Simulation summary

crystal & space group & case & method & average volume per atom [Å³ per atom] & experimental value \\
\hline
GaAg$_2$BS$_4$ & I-4 & - & r2SCAN & 18.8 & - \\
Zr3GeO8 & I-42m & - & r2SCAN & 11.0 & volume = 10.91 Å³/atom (diffraction) \\
PtBa$_6$As$_2$ & C2/m & - & r2SCAN+rVV10 & 49.8 & - \\
HgAcLa$_2$ & P4/mmm & - & r2SCAN & 34.6 & - \\
CaCo$_{0.75}$Mg$_{0.25}$Si$_2$O$_6$ & C2/c & disordered solid solution & r2SCAN+U & 11.1 & - \\
TaMoC & P4/nmm & - & r2SCAN & 12.8 & - \\
AlSb0.745As0.255 & F-43m & random alloy & r2SCAN+rVV10 & 27.4 & - \\
CuGa$_2$O$_{10}$Se$_3$ & Pmna & - & r2SCAN & 13.2 & volume = 13.09 Å³/atom (173 K, diffraction) \\
V$_3$NbO$_8$ & Cm & - & r2SCAN+U & 12.2 & - \\
MnPt0.75Rh0.25 & P4/mmm & random alloy & r2SCAN & 14.5 & - \\
Zn$_{0.9}$Cd$_{0.1}$Te & P6$_3$mc & disordered solid solution & r2SCAN+rVV10 & 28.7 & - \\
Sc$_4$SeS$_2$ & R-3m & - & r2SCAN & 19.8 & - \\